PBEsol gives GaInMnTe4 [I-4] (remark: not the ground state) a formation energy per atom of -0.19 eV per atom.
r²SCAN gives Ca6HfS8 [Fm-3m] a formation energy per atom of -2.36 eV per atom.
r²SCAN predicts that Mg2Ge3S3Se2 [R-3m] has a me* of 0.26 m0.
r²SCAN gives ordered Sc0.5Al0.5N [P-4m2] (at 4 GPa) a relative volume variation of -2.181 %.
HSE06 gives BiCo4In4Sb3 [P-43m] a lowest ω_opt(Γ) (< 0 if imaginary) of 63.24 cm⁻¹.
r²SCAN+SOC gives CrB-type tungsten monoboride (+1% uniaxial strain along [001], other dimensions held) an electronic density of states near the Fermi level (within about 0.2 eV) of 0.381 states/eV per atom, a Fermi-surface average of vF of 6.632 10⁵ m/s, an elastic strain energy of 1.757 meV/atom and a σ (uniaxial, tension positive) of 5.519 GPa.
PET-OMat-S (machine-learned potential) gives CuNiSn [P42/mmc] (remark: without LO-TO splitting) a highest-frequency Γ mode without LO–TO splitting of 268 cm⁻¹.
PBEsol predicts that ordered Al1.5Ga0.5Te3 [P1] has an isotropic aggregate VP of 3.164 km s⁻¹, a S-wave velocity of the polycrystalline material of 1.853 km s⁻¹ and a θD from the mean sound velocity of 194.5 K.
PBEsol predicts that Al6N3PAs2 [P31m] has a C33 of 231.6 GPa, a C44 of 44.00 GPa, a Hill-averaged Poisson ratio of 0.307, a Vickers hardness HV from an empirical formula of 7.219 GPa, an isotropic aggregate VP of 7.089 km s⁻¹ and a S-wave velocity of the polycrystalline material of 3.738 km s⁻¹.
HISS+SOC predicts that GaInCuKTe4 [I-4] (remark: doubtful: it relaxed to a cell whose proportions differ from the given one's by over 8%) has a computed band gap Eg of 1.14 eV.
r²SCAN+SOC gives CoScHf [Ima2] (remark: doubtful) a ΔE_mix vs. I4/mcm Sc2Co and I4/mcm Hf2Co of 30.04 meV/atom.
PBEsol gives pyrite-type NiS2 [Pa-3] a volume of 14.0 Å^3/atom. Experiment gives it a volume of 15.24 Å³/atom (135 K, diffraction).